rSCAN predicts that FeP (space group Pnma) (at the lattice parameters of FeAs) has an electronic density of states near the Fermi level (within about 0.4 eV) of 0.241 states/eV per atom and a largest local magnetic moment (spin contribution) of 1.793 μ_B. Experimentally, unstrained FeP (MnP-type orthorhombic, helimagnetic, Pnma) has an ordered moment of 0.37 μB (for Fe, neutron diffraction).

rev-vdW-DF2 gives CrSSe (space group P3m1) (+1% (0001) biaxial strain) an electronic density of states near the Fermi level (within about 0.4 eV) of 0.598 states/eV per atom, a spin polarisation of the electronic states near the Fermi level of 75.18 %, a largest local magnetic moment (spin contribution) of 2.441 μ_B, an energy difference ΔE with respect to the unstrained lattice of 1.362 meV/atom and a direction-averaged in-plane stress σ_ip (positive for tension) of 1.288 GPa.

DFT (PBEsol) gives Na9Si4 (space group Cmcm) an electronic density of states near the Fermi level (within about 0.4 eV) of 0.272 states/eV per atom.

r2SCAN meta-GGA predicts that Co2Si (space group Pnnm) (at the lattice parameters of Pd2Si) has an electronic density of states near the Fermi level (within about 0.4 eV) of 0.828 states/eV per atom, a spin polarisation of the electronic states near the Fermi level of -56.61 % and a largest local magnetic moment (spin contribution) of 1.556 μ_B.